When the (0001) surface of hcp Rh (space group P63/mmc) (6.5 Å film) is calculated with rSCAN, the density of states N(E) averaged over approximately EF ± 0.2 eV is 1.980 states/eV per atom.
Experimentally, GaP (wurtzite, P63mc) has a band gap of 2.13 eV (nanostructure, 4 K). We ran HSE06@PBE on wurtzite GaP (10-10) (space group P6_3mc) (film thickness 10.0 Å) and found that its theoretical bandgap is 2.1 eV.
When GaAl4Sb5 (space group Imm2) is calculated with r2SCAN+D4 (remark: doubtful: it includes the strain energy of another functional's geometry), the formation energy per atom is -0.2 eV per atom.
When tetragonal CdBaAsF (space group P4/nmm) is calculated with LDA (remark: doubtful: it includes the strain energy of another functional's geometry), the formation energy per atom is -1.9 eV per atom.
In experiments on GaTe0.5Se0.5 (alloy, monoclinic, C2/m), the band gap is 1.8 eV (nanostructure, photoluminescence). When a two-dimensional crystal of monoclinic Ga2TeSe (space group Cm) (thickness of 4 layers) is calculated with LDA (remark: doubtful: the gap is so narrow that the bands may be crossed or inverted), the theoretical bandgap is 0.1 eV.
When monoclinic Cd4Se2STe (space group Pm) is calculated with PET-OMat-S (machine-learned potential), the formation energy per atom is -0.6 eV per atom.
We ran r2SCAN on tetragonal Pb8Se3STe4 (space group I4/mmm) and found that its hole eff. mass (directional harmonic avg.) is 0.113 m0.
We ran PBE on a (11-20) film of LiGaSe2 (about 8 Å thick (on the ordered crystal's own axes), with Te for the outermost Se) and found that its mean nearest-neighbour distance is 2.429 angstrom, its distance between the outermost atomic planes is 7.702 angstrom and its distance from a substituent to the closest unsubstituted atom of the slab is 2.470 angstrom.
We ran SCAN on rhombohedral AlGa3P3As (11-20) (space group R3m) (film thickness 5.8 Å) and found that its theoretical minimum vertical band gap is 0.671 eV.
We ran PET-OMat-S (machine-learned potential) on a neutral In vacancy in In2GaN3 (space group C2/m) (under +2.25% of biaxial strain in the (10-10) plane ({211} on the underlying cubic axes), 24-atom cell, from the pure elements) (remark: doubtful: the cells may differ in a second way, such as a distortion that only some of them made, so their differences needn't come from the stated change) and found that its E_f is 2.9 eV.
When orthorhombic Mo2WSi6 (space group C222) is calculated with PET-OMAD-S+D3(BJ) (machine-learned potential), the lowest zone-center optical phonon frequency (negative if imaginary) is 166.1 cm-1.
We ran PBEsol on NiAs-type TiS (10-10) (film thickness 8.3 Å) (remark: doubtful: it includes the strain energy of another functional's geometry) and found that its surface energy per unit area is 1.4 J/m².
We ran rev-vdW-DF2 on a tungsten-on-tantalum substitution in rhombohedral TaHfC2 (space group R-3m) (doped with 14.3% tungsten) and found that its density of states N(E) averaged over approximately EF ± 0.4 eV is 0.277 states/eV per atom.
When WMo3S8 (space group P-6m2) is calculated with SevenNet-0+D3(BJ) (machine-learned potential), the formation energy per atom is -1.0 eV per atom.
When a neutral vacancy on the silicon sublattice (site 2 of 2) in monoclinic Si3GeO8 (space group C2) (48-atom supercell, elemental reference states) is calculated with SevenNet-0+D3(BJ) (machine-learned potential), the E_f is 14.7 eV.
We ran MACE-MPA-0 (machine-learned potential) on In2GaAl2As5 (space group Cm) and found that its lowest zone-center optical phonon frequency (negative if imaginary) is 51.57 cm-1.
We ran LDA on a two-dimensional crystal of tetragonal SnPbO2 (space group P4mm) (thickness of 3 layers) (remark: doubtful) and found that its E_vac − E_VBM is 5.5 eV.
Experiment gives Al2O3 (phase not stated) a mean surface energy of 0.905 J/m² (polycrystal). When theta-Al2O3 (001) (space group C2/m) (film thickness 5.5 Å) is calculated with PET-OMAD-S (machine-learned potential), the surface energy per unit area is 1.1 J/m².
When orthorhombic CuAgAs2S2 (100) (space group Pmn2_1) (film thickness 5.8 Å) is calculated with PBE, the EA is 3.9 eV.
When monoclinic RbKCs2S6 (space group Cm) is calculated with PBE, the formation energy per atom is -0.8 eV per atom.
We ran PBEsol on a neutral vacancy on the hafnium sublattice in hexagonal Hf2S (space group P6_3/mmc) (24-atom supercell) and found that its density of states N(E) averaged over approximately EF ± 0.4 eV is 0.522 states/eV per atom.
We ran PBEsol on orthorhombic SnCu2Ag (space group Pmn2_1) and found that its a-axis length is 4.436 angstrom, its unit cell dimension b is 4.981 angstrom and its c is 5.549 angstrom.
When hexagonal CuCo3 (space group P-6m2) is calculated with EAM (force field), the Voigt–Reuss–Hill shear modulus is 64.02 GPa, the Young's modulus E in the Hill approximation is 170.0 GPa, the second-order elastic constant C11 is 251.4 GPa, the second-order elastic constant C12 is 139.8 GPa, the second-order elastic constant C13 is 96.53 GPa and the second-order elastic constant C33 is 308.5 GPa.
When orthorhombic PtIrGeSi (100) (space group Pmn2_1) (film thickness 5.4 Å) is calculated with PBEsol, the vacuum work function is 4.9 eV.
We ran r2SCAN on monoclinic Sn2Ni2CoS2 (space group C2/m) and found that its density of states N(E) averaged over approximately EF ± 0.4 eV is 0.367 states/eV per atom, its degree of spin polarisation around EF is -18.22 % and its highest spin magnetic moment among all atomic sites is 1.107 μB.
When a two-dimensional crystal of rhombohedral ScCl3 (space group R-3) (thickness of 4 layers) is calculated with PBE+D3(BJ), the mean nearest-neighbour distance is 2.492 angstrom, the distance between the outermost atomic planes is 20.53 angstrom and the average interlayer spacing is 5.894 angstrom.
When Zn substituting for Ga (6-fold site) in InGaSb2 (space group Cm) (1 in 8) is calculated with LDA, the density of states N(E) averaged over approximately EF ± 0.4 eV is 0.402 states/eV per atom.
We ran LDA on a neutral vacancy on the tellurium sublattice (next to 1 Cd and 3 Zn) in trigonal ZnCdTe2 (space group P3m1) (36-atom supercell, elemental reference states) and found that its E_f is 3.0 eV.
When a neutral Cs vacancy in Cs2FeCdC6N6 (space group Fm-3m) (32-atom cell) is calculated with PBEsol+U, the M_tot per cell is 1 μB and the highest spin magnetic moment among all atomic sites is 0.498 μB.
When the (110) surface of FePtNi2 (space group Pmmm) (6.4 Å film) is calculated with PBE, the magnetic moment per atom is 1.2 Bohr magnetons per atom.
We ran SevenNet-0 (machine-learned potential) on rhombohedral GaAlO3 (0001) (space group R-3) (film thickness 8.8 Å) and found that its surface energy per unit area is 0.9 J/m².
When monoclinic PdCoSi2 (001) (space group P2_1) (film thickness 14.0 Å) is calculated with PBE, the surface energy per unit area is 1.1 J/m².